{"formula": "MgS", "sg": "P63mc", "xc": "DFT-HSE06", "theoretical band gap [eV]": 4.57}
{"formula": "AlCu", "sg": "Pmmn", "case": "on the lattice of PtCu", "xc": "DFT-PBE", "density of states within about 0.2 eV of the Fermi level [states/eV per atom]": 0.258, "mean Fermi velocity [10⁵ m/s]": 9.007}
{"formula": "rock-salt TiC", "xc": "vdW-DF-cx", "density of states within about 0.2 eV of the Fermi level [states/eV per atom]": 0.149, "Drude plasma energy (mean over directions) [eV]": 3.595, "resistivity times mean free path, ρλ (mean over directions) [10⁻¹⁶ Ω m²]": 23.54}
{"formula": "4H-Ag", "sg": "P63/mmc", "case": "at 5 GPa", "measured": "Ag (P63/mmc) at ambient pressure: volume 18.04 Å³/atom (diffraction)", "xc": "DFT (LDA)", "volume [Å³ per atom]": 15.8}
{"formula": "TiPbO3", "sg": "P4mm, tetragonal", "case": "+0.75% biaxial strain in the (001) plane", "measured": "unstrained TiPbO3 (P4mm): density 7.9 g/cm³ (single crystal); unstrained TiPbO3 (tetragonal perovskite type, P4mm): a = 3.896, c = 4.136 Å", "xc": "DFT-PBEsol", "lattice constant a [Å]": 3.900, "lattice constant c [Å]": 4.101, "density [g/cm³]": 8.066, "mean distance to the nearest neighbour [Å]": 2.006, "shortest distance from Ti to its first shell of neighbours [Å]": 1.779, "longest distance from Ti to its first shell of neighbours [Å]": 1.973}
{"formula": "PtBi", "sg": "P63/mmc", "case": "on the lattice of PtSn", "measured": "unstrained PtBi (B8_1, P63/mmc): band gap 0 eV (a metal, no gap)", "xc": "DFT-r2SCAN", "theoretical band gap [eV]": 0.00}
{"formula": "PtCuIrRu", "sg": "P4mm, tetragonal", "xc": "DFT-r2SCAN", "bulk modulus [GPa]": 268}
{"formula": "rock-salt ZnO", "sg": "Fm-3m, cubic", "measured": "ZnO (P63mc): volume 11.90 Å³/atom (293 K, diffraction)", "xc": "TPSS", "volume [Å³ per atom]": 9.9}
{"formula": "nickeline (NiAs)", "xc": "DFT-r2SCAN", "density of states within about 0.2 eV of the Fermi level [states/eV per atom]": 0.471, "mean Fermi velocity [10⁵ m/s]": 6.351, "Drude plasma energy (mean over directions) [eV]": 6.740, "Drude plasma energy (in the basal plane) [eV]": 6.646, "Drude plasma energy (along c) [eV]": 6.922, "resistivity times mean free path, ρλ (mean over directions) [10⁻¹⁶ Ω m²]": 8.371}
{"formula": "B2 InPd", "xc": "DFT-r2SCAN", "density of states within about 0.2 eV of the Fermi level [states/eV per atom]": 0.300, "mean Fermi velocity [10⁵ m/s]": 12.02}
{"formula": "CuAl2", "sg": "P-3m1", "measured": "CuAl2 (CuAl2 type, I4/mcm): band gap 0 eV (a metal, no gap)", "xc": "RPBE", "theoretical band gap [eV]": 0.00}
{"formula": "La3Li", "sg": "Pm-3m, cubic", "xc": "PET-OMAD-S (machine-learned potential)", "volume [Å³ per atom]": 30.8}